BaCu2Se2 (I4/mmm)
functional: PBE
orientationally averaged effective hole mass (harmonic average): 0.292 m_e

wurtzite MgO
functional: PBEsol
orientationally averaged effective hole mass (harmonic average): 0.972 m_e
shear modulus (VRH average): 41.08 GPa
E_VRH: 110.0 GPa
second-order elastic constant C11: 195.5 GPa
second-order elastic constant C12: 104.4 GPa
measured: MgO (Fm-3m): Young's modulus 315 GPa (ceramic, 293 K); MgO (rock salt, Fm-3m): shear modulus 130 GPa (293 K)

hexagonal ZnS, -3% biaxial strain in the (0001) plane, other dimensions held
functional: PBEsol+D3
orientationally averaged effective hole mass (harmonic average): 0.441 m_e
strain energy: 24.32 meV atom⁻¹
average of the two in-plane principal stresses (tension taken as positive): -6.921 GPa
measured: unstrained ZnS (P63mc): hole mass 0.49 m_e (in the basal plane, top)

sphalerite-type CdTe, at 1.5 GPa
functional: PBEsol
orientationally averaged effective hole mass (harmonic average): 0.147 m_e
shear modulus (VRH average): 13.27 GPa
E_VRH: 36.48 GPa
second-order elastic constant C11: 58.95 GPa
second-order elastic constant C12: 43.19 GPa
measured: CdTe (F-43m) at ambient pressure: shear modulus 14.2 GPa, C11 53.6 GPa (300 K); CdTe (cubic, F-43m) at ambient pressure: Young's modulus 36.52 GPa, C12 36.8 GPa (single crystal); CdTe (zincblende, F-43m) at ambient pressure: hole mass 0.63 m_e (300 K)

BN (F-43m), +2% biaxial strain in the (110) plane
functional: PBEsol
orientationally averaged effective hole mass (harmonic average): 0.535 m_e
strain energy: 14.12 meV atom⁻¹
average of the two in-plane principal stresses (tension taken as positive): 19.00 GPa

fluorite CeO2, at 2.5 GPa
functional: PBEsol
orientationally averaged effective hole mass (harmonic average): 1.327 m_e

SrS (Fm-3m), on the lattice of BaS
functional: rev-vdW-DF2
orientationally averaged effective hole mass (harmonic average): 0.574 m_e

rock salt BaSe (No. 225)
functional: PBEsol
orientationally averaged effective hole mass (harmonic average): 0.450 m_e

vacancy-ordered double perovskite Cs2SnCl6, at 1.5 GPa
functional: GLLB-SC
remark: doubtful
orientationally averaged effective hole mass (harmonic average): 1.631 m_e

CaMg2As2 (No. 164)
functional: PBEsol
orientationally averaged effective hole mass (harmonic average): 0.235 m_e

3C-SiC (No. 216)
functional: PBEsol+D3(BJ)
orientationally averaged effective hole mass (harmonic average): 0.500 m_e
measured: hole mass 0.45 m_e (3C)

ordered Mg0.5Zn0.5O (No. 115), +1% biaxial strain in the (100) plane
functional: PBEsol
orientationally averaged effective hole mass (harmonic average): 0.797 m_e
shear modulus (VRH average): 42.84 GPa
E_VRH: 115.5 GPa
strain energy: 1.281 meV atom⁻¹
average of the two in-plane principal stresses (tension taken as positive): 2.135 GPa

zinc blende GaP (No. 216), at 1.5 GPa
functional: PBE
orientationally averaged effective hole mass (harmonic average): 0.219 m_e
measured: GaP (F-43m) at ambient pressure: hole mass 0.67 m_e (300 K)

zinc blende InP, -1.5% uniaxial strain along [001]
functional: GLLB-SC
orientationally averaged effective hole mass (harmonic average): 0.178 m_e
measured: unstrained InP (F-43m): hole mass 0.4 m_e (298 K)

SrGaSiH (No. 156), +2% biaxial strain in the (0001) plane, other dimensions held
functional: r²SCAN+D3(BJ)
orientationally averaged effective hole mass (harmonic average): 0.705 m_e
strain energy: 7.791 meV atom⁻¹
average of the two in-plane principal stresses (tension taken as positive): 3.568 GPa